DFT results

Task: estimate the DFT (PBE) result for CsIF₆ (Fm3̄m).
Answer: volume per atom 32.4 Å³/atom

Task: estimate the r2SCAN+rVV10 result for CsAuTiSe₃ (Cmcm).
Answer: volume per atom 26.2 Å³/atom

Task: estimate the r2SCAN meta-GGA result for CeNiGa (P6̄2m).
Answer: volume per atom 17.9 Å³/atom

Task: estimate the r2SCAN meta-GGA result for GdCd₃ (P6₃/mmc).
Answer: volume per atom 23.6 Å³/atom

Q: What does r2SCAN meta-GGA give for Na2NiP (P4/nmm)?
A: The volume per atom is 21.5 Å³/atom.

Task: estimate the HSEsol result for Tl₃TaSe₄ (I4̄3m).
Answer: volume per atom 30.1 Å³/atom

Task: estimate the r2SCAN meta-GGA result for La₂CuNiO₆ (P2₁/c).
Answer: volume per atom 11.3 Å³/atom

Q: What does r2SCAN+rVV10 give for BaHfSe₃ (R3̄c)?
A: The volume per atom is 27.8 Å³/atom.

Q: What does r2SCAN meta-GGA give for Os2Te3Se (R-3)?
A: The volume per atom is 21.3 Å³/atom.

Task: estimate the r2SCAN+rVV10 result for CdMnI₄ (Cm).
Answer: volume per atom 42.0 Å³/atom

Q: What does DFT (PBE) give for ScMn₆Sn₆ (P6/mmm)?
A: The volume per atom is 17.4 Å³/atom.

Q: What does r2SCAN meta-GGA give for NaEuAu₂ (Amm2)?
A: The volume per atom is 25.6 Å³/atom.

Task: estimate the r2SCAN+rVV10 result for RbVCl3 (P63/mmc).
Answer: volume per atom 24.8 Å³/atom
As measured, it has a volume of 25.77 Å³/atom (diffraction).

Q: What does r2SCAN+U give for Ni₅SbO₈ (Immm)?
A: The volume per atom is 10.6 Å³/atom.

Q: What does r2SCAN+rVV10 give for PdBr2 (P21/c)?
A: The volume per atom is 25.3 Å³/atom.
As measured, PdBr2 (C2/c) has a volume of 27.39 Å³/atom (diffraction).

Q: What does r2SCAN+rVV10 give for LaBiO₂Te (Pnma)?
A: The volume per atom is 21.0 Å³/atom.